Simulation summary

Ta2RhCo (P4/mmm, No. 123) was studied in PET-OMat-S (machine-learned potential) (remark: without LO-TO splitting), where its maximum zone-center phonon frequency (no LO-TO splitting) equals 184 cm^-1.
Within PBEsol, LaNaOSe (P4/nmm, No. 129) (remark: without LO-TO splitting) is found to have a maximum zone-center phonon frequency (no LO-TO splitting) of 452 cm^-1.
Sn2Pb3Se6 (C2, No. 5) (in the Sn2Ge3Se6 lattice) was studied in r2SCAN (remark: without LO-TO splitting), where its maximum zone-center phonon frequency (no LO-TO splitting) equals 195 cm^-1.
Within PBEsol, Na2AcYS4 (P2/m) (at 3 GPa) (remark: without LO-TO splitting) is found to have a maximum zone-center phonon frequency (no LO-TO splitting) of 284 cm^-1.
Within PET-OMat-S (machine-learned potential), NbRu2 (P63/mmc, No. 194) (remark: without LO-TO splitting) is found to have a maximum zone-center phonon frequency (no LO-TO splitting) of 201 cm^-1.
In3O2 (R-3m) was studied in HSE06 (remark: without LO-TO splitting), where its maximum zone-center phonon frequency (no LO-TO splitting) equals 381 cm^-1.
Within rVV10, NbPtMo2S8 (P-6m2, No. 187) (remark: without LO-TO splitting) is found to have a maximum zone-center phonon frequency (no LO-TO splitting) of 421 cm^-1.
Within PBEsol, corundum V2O3 (R-3c) (-1% biaxial strain in the (10-10) plane) (remark: without LO-TO splitting) is found to have a maximum zone-center phonon frequency (no LO-TO splitting) of 647 cm^-1.
Within r2SCAN, wurtzite-stannite Ag2ZnSiS4 (-1% equibiaxial strain in (001)) (remark: without LO-TO splitting) is found to have a maximum zone-center phonon frequency (no LO-TO splitting) of 532 cm^-1.
Within PBEsol, HfZrCO (P4/mmm, No. 123) (remark: without LO-TO splitting) is found to have a maximum zone-center phonon frequency (no LO-TO splitting) of 553 cm^-1.
Within rVV10, TiZr2S3Se3 (P3m1, No. 156) (remark: without LO-TO splitting) is found to have a maximum zone-center phonon frequency (no LO-TO splitting) of 321 cm^-1.
SrCaPI (R3m, No. 160) was studied in PBEsol (remark: without LO-TO splitting), where its maximum zone-center phonon frequency (no LO-TO splitting) equals 242 cm^-1.
In the lab, unstrained AgInO2 (3-layer polytype, R-3m) shows a highest zone-centre phonon of 614 cm⁻¹ (powder, Raman). Within r2SCAN, delafossite silver indium oxide (R-3m, No. 166) (-1% uniaxial strain parallel to [11-20]) (remark: without LO-TO splitting) is found to have a maximum zone-center phonon frequency (no LO-TO splitting) of 612 cm^-1.
Within r²SCAN+D3(BJ), SrN3Br (P21/m) (on the lattice of SrN3Cl) (remark: without LO-TO splitting) is found to have a maximum zone-center phonon frequency (no LO-TO splitting) of 2182 cm^-1.
YScIn2N4 (P4/mmm, No. 123) (+1.2% equibiaxial strain in (001)) was studied in PBEsol (remark: without LO-TO splitting), where its maximum zone-center phonon frequency (no LO-TO splitting) equals 512 cm^-1.
PtSn3S7Se (R3m) was studied in PET-OMat-S (machine-learned potential) (remark: without LO-TO splitting), where its maximum zone-center phonon frequency (no LO-TO splitting) equals 324 cm^-1.